Computed values

According to r²SCAN, rhombohedral Pt3B2 [R-3c] has a density of states within about 0.4 eV of the Fermi energy of 0.134 states/eV per atom, a Hill shear modulus of 85.48 GPa, an E_VRH of 230.8 GPa, a stiffness matrix element C11 of 385.1 GPa, a stiffness matrix element C12 of 230.0 GPa and a stiffness matrix element C13 of 216.5 GPa.
At the r²SCAN level, a neutral Co vacancy (8-fold site) in Fe5Co2Ni [Pm] (32-atom cell) shows a density of states within about 0.4 eV of the Fermi energy of 0.604 states/eV per atom, a degree of spin polarisation around EF of -57.89 %, a net spin magnetisation per cell of 71.34 μ_B and a largest local magnetic moment (spin contribution) of 2.985 μ_B.
According to BEEF-vdW, cubic quadruple perovskite LaMn7O12 has a density of states within about 0.4 eV of the Fermi energy of 0.277 states/eV per atom, a degree of spin polarisation around EF of 22.48 % and a largest local magnetic moment (spin contribution) of 3.823 μ_B. When LaMn7O12 (monoclinic quadruple perovskite I2/m, C2/m) is measured, the ordered moment is 3.86 μB (for Mn, 1.5 K, neutron powder diffraction).
According to r2SCAN+rVV10+SOC, the neutral Zr vacancy in tetragonal ZrTiCu2Si4 [P4mm] (32-atom host supercell) has a density of states within about 0.4 eV of the Fermi energy of 0.389 states/eV per atom.
According to PBEsol, rhombohedral Pd9Te17N [R3m] has a density of states within about 0.4 eV of the Fermi energy of 0.478 states/eV per atom.
At the SG4 level, orthorhombic Sr4Al3Ga3 [Amm2] shows a density of states within about 0.4 eV of the Fermi energy of 0.646 states/eV per atom.
According to r²SCAN, Sc substituting for Y in YPd5Sn [P4/mmm] (12.5% Sc) has a density of states within about 0.4 eV of the Fermi energy of 0.206 states/eV per atom.
At the MS1 level, rhombohedral MnNi3TeSe3 [R3m] shows a density of states within about 0.4 eV of the Fermi energy of 0.616 states/eV per atom.
At the HISS level, Ru on the Pt site in rhombohedral PtTe [R-3m] (site fraction 1/14) shows a density of states within about 0.4 eV of the Fermi energy of 0.384 states/eV per atom.
At the PBEsol level, a substitutional Sb impurity in cubic Te [Pm-3m] (site fraction 1/64) shows a density of states within about 0.4 eV of the Fermi energy of 0.579 states/eV per atom.
At the rev-vdW-DF2 level, Sn substituting for Al (next to 7 Ag and 5 Al) in Ag5Al7 [Cmmm] (7.14% Sn) shows a density of states within about 0.4 eV of the Fermi energy of 0.325 states/eV per atom.
According to PBEsol, orthorhombic Ti6Nb3FeCo2 [Cmmm] has a density of states within about 0.4 eV of the Fermi energy of 0.966 states/eV per atom, a degree of spin polarisation around EF of 1.25 %, a Hill shear modulus of 48.36 GPa, an E_VRH of 132.0 GPa, a highest Γ-point phonon frequency of the simulation cell of 282.9 1/cm and a largest local magnetic moment (spin contribution) of 0.528 μ_B.
At the PBEsol level, LaRu [P63/mmc] (remark: doubtful) shows a density of states within about 0.4 eV of the Fermi energy of 0.609 states/eV per atom.
At the r²SCAN level, K on the Ca site in cubic BaSrCaFeO6 [F-43m] (site fraction 1/4) (remark: doubtful) shows a density of states within about 0.4 eV of the Fermi energy of 0.283 states/eV per atom and a net spin magnetisation per cell of 13 μ_B.
At the r²SCAN level, Zn substituting for Ge in WGe2 [I4/mmm] (1 in 18) shows a density of states within about 0.4 eV of the Fermi energy of 0.270 states/eV per atom.
According to r²SCAN, Ir substituting for Mo (site 1 of 2) in delta-MoN [P63mc] (4.17% Ir) has a density of states within about 0.4 eV of the Fermi energy of 0.349 states/eV per atom.